Task: estimate the PBE0@PBE result for Mo4S3Se5 (space group P3m1) (+1.6% biaxial strain in the (0001) plane, other dimensions held).
Answer: computed energy gap 1.57 eV

Task: estimate the revTPSS result for Fe3PdN (space group Pm-3m).
Answer: computed energy gap 0.00 eV

Task: estimate the GGA-PBEsol result for Ga2AlAs3 (space group No. 156) (under uniaxial strain of +2% in the [11-20] direction) (remark: without LO-TO splitting).
Answer: highest Γ-point phonon frequency 361 cm⁻¹

Task: estimate the PET-OMat-S (machine-learned potential) result for double perovskite Sr2CuWO6.
Answer: mean atomic volume 12.9 Å³ per atom
In the lab, it shows a volume of 12.40 Å³/atom (diffraction).

Q: What does PBE+D3(BJ) give for TaVO5 (space group No. 11) (+2.4% shear deformation between [100] and [010]) (remark: doubtful: the cell may not be fully relaxed)?
A: The computed energy gap is 1.77 eV.

Task: estimate the LAK result for BaSrW2O8 (space group No. 82) (ε_biax = +0.75% in the (001) plane).
Answer: computed energy gap 4.95 eV

Q: What does GGA-PBEsol give for half-Heusler TaFeSb?
A: The me* is 0.34 m₀.

Task: estimate the GGA-PBEsol result for Ba2TiSnO6 (space group P4/mmm) (-0.75% uniaxial strain along [100]).
Answer: mean atomic volume 13.3 Å³ per atom

Q: What does WC give for ZrSi2O6 (space group No. 5) (under uniaxial strain of +2% in the [100] direction)?
A: The me* is 0.69 m₀.

Q: What does SevenNet-0 (machine-learned potential) give for Ag6InSn (space group No. 123)?
A: The B0 is 74 GPa.

Q: What does GGA-PBEsol give for vacancy-ordered double perovskite K2TiCl6 (ε = +1.6% along [110], all other strain components zero)?
A: The computed energy gap is 2.04 eV.

Task: estimate the HSE result for a sheet of SnTe.
Answer: electron affinity χ 3.24 eV

Task: estimate the rVV10 result for VZrS2Te2 (space group P-6m2) (on the lattice of WZrS2Te2).
Answer: magnetization M 0.15 μB/atom

Task: estimate the GGA-PBEsol result for SmLa (space group P4/mmm).
Answer: enthalpy of formation 0.03 eV per atom

Q: What does r²SCAN+rVV10 give for In2SeS (space group Pm) (remark: doubtful: it includes the strain energy of another functional's geometry)?
A: The enthalpy of formation is -0.69 eV per atom.

Q: What does LDA (VWN) give for TiVC2 (space group P4/mmm)?
A: The computed energy gap is 0.00 eV.

Task: estimate the GGA-PBEsol result for Si8C3Ge5 (space group Cm) (+1.2% biaxial strain in the (001) plane).
Answer: computed energy gap 0.00 eV

Task: estimate the GW (G0W0@PBE) result for HfSnS4 (space group No. 164).
Answer: computed energy gap 1.82 eV

Task: estimate the r²SCAN+rVV10 result for TaNbCN (space group R3m).
Answer: N(E) within ~0.2 eV of EF 0.268 states/eV per atom and mean Fermi velocity ⟨vF⟩ 8.268 10⁵ m/s

Task: estimate the DFT-LDA result for MnPS3 (space group No. 12) (under uniaxial strain of -0.75% in the [010] direction).
Answer: magnetization M 0.00 μB/atom

Task: estimate the HSE06@PBE result for GaAlN2 (space group Pmn21) (-1.2% uniaxial strain along [100]).
Answer: computed energy gap 4.01 eV

Q: What does DFT-LDA give for ScIn2AlO6 (space group No. 8) (+2% biaxial (010) strain at constant perpendicular cell length) (remark: doubtful)?
A: The hole effective mass (harmonic mean over directions) is 2.810 m₀ and the strain-induced change in total energy is 11.48 meV per atom.

Task: estimate the GGA-PBEsol result for Sr3O2Te (space group No. 164).
Answer: enthalpy of formation -2.24 eV per atom

Q: What does r²SCAN+D3(BJ) give for MoSeTe (space group No. 187)?
A: The hole effective mass (harmonic mean over directions) is 0.981 m₀.